Simulation summary

ZrAg2Au (space group I4/mmm) by MACE-MPA-0 (machine-learned potential) → B_0 114 GPa
Ba2Y2Ag2S2Te3Se (space group Cm) by GGA-PBEsol → crystal density 6.080 g/cc, nearest-neighbor distance averaged over all atoms 2.744 angstrom, unit-cell edge length a 14.40 angstrom, unit-cell edge length b 4.295 angstrom, c-axis lattice parameter 10.55 angstrom, interaxial angle β in the conventional cell 90.10 °
AlB2PAs2 (space group Imm2) by r2SCAN meta-GGA → calculated E_g^dir 1.629 eV
cupric sulfide (space group Pmmn) by rVV10 (remark: without LO-TO splitting) → maximum zone-center phonon frequency (no LO-TO splitting) 275 cm^-1; vs experiment: CuS (P63/mmc): highest zone-centre phonon 475 cm⁻¹ (film, Raman spectroscopy)
CsAcTeSe (space group R3m), uniaxial [11-20] strain of +1% by GGA-PBEsol → calculated electronic band gap 1.9 eV
LiLa2CuO2S2 (space group P-4m2) by r2SCAN meta-GGA → hole conductivity effective mass (directional harmonic mean) 0.868 m_0
Ir4Ga3Zn (space group P4/mmm) by HSE06 hybrid DFT → V/N 14 A^3/atom
InB3As2Sb2 (space group P-4m2) by GGA-PBEsol (remark: doubtful: the gap is so narrow that the bands may be crossed or inverted) → calculated E_g^dir 0.109 eV
Ca2SnGeSe4 (space group P2/m), under biaxial strain of -0.75% in the (001) plane by GGA-PBEsol → strain energy per atom 0.736 meV per atom, mean in-plane stress σ_∥ (positive = tensile) -0.632 GPa
Mg5ZnO6 (space group P-4m2), at a pressure of 1.5 GPa by rigid-ion Morse (force field) → V/N 15 A^3/atom
Zr3V2Zn (space group P4/mmm), fixed Zr3Ti2Zn cell by BEEF-vdW → lowest optical-branch frequency at the BZ center (negative for an imaginary mode) 45.97 cm^-1
PbHgBe2Te4 (space group P3m1) by r2SCAN meta-GGA → formation enthalpy -0.2 eV/atom
In2PbGeTe2 (space group Cm), under biaxial strain of +3% in the (001) plane by DFT-LDA → strain energy per atom 12.38 meV per atom, mean in-plane stress σ_∥ (positive = tensile) 1.915 GPa
Sr2SnO2SeS (space group Cm), under biaxial strain of -0.5% in the (100) plane by r2SCAN meta-GGA → total (electronic + ionic) dielectric constant 17
RuPSe (space group P21/c), under biaxial strain of +0.75% in the (001) plane by MN12-SX → calculated E_g^dir 1.565 eV
Hf3TiN4 (space group P4/mmm) by mBEEF → V/N 11 A^3/atom
Ba3SrTa2O9 (space group P-3m1), +1.2% biaxial strain in the (10-10) plane by r2SCAN meta-GGA (remark: without LO-TO splitting) → maximum zone-center phonon frequency (no LO-TO splitting) 829 cm^-1
ZnGeSe3 (space group R-3) by HSE06 hybrid DFT → formation enthalpy -0.3 eV/atom
InAuNiSn (space group P3m1), biaxially strained by +1.5% in the (11-20) plane, cell otherwise fixed by GGA-PBEsol (remark: doubtful) → strain energy per atom 6.436 meV per atom
Pt2Se3Te (space group P3m1), uniaxial [1-100] strain of +1% by HISS → N(E) within ~0.2 eV of E_F 0.134 states/eV per atom
MnFe2Si (space group Fm-3m), uniaxial [001] strain of -1.5% by HSE06 hybrid DFT (remark: doubtful) → strain energy per atom -106.3 meV per atom, uniaxial normal stress (compression negative) 8.570 GPa
Ba3SrAg4Te6 (space group Cm) by HSE06 hybrid DFT → avg. 1NN shell distance (Te site) 3.069 angstrom
InAl2NAs2 (space group Imm2), -2.25% biaxial strain in the (100) plane by GGA-PBEsol → V/N 19 A^3/atom
rock-salt InSe (space group Fm-3m) by r2SCAN meta-GGA (remark: without LO-TO splitting) → maximum zone-center phonon frequency (no LO-TO splitting) 92 cm^-1; vs experiment: InSe (γ (3R), R3m): highest zone-centre phonon 225 cm⁻¹ (single crystal, A1 nonpolar mode, Raman scattering)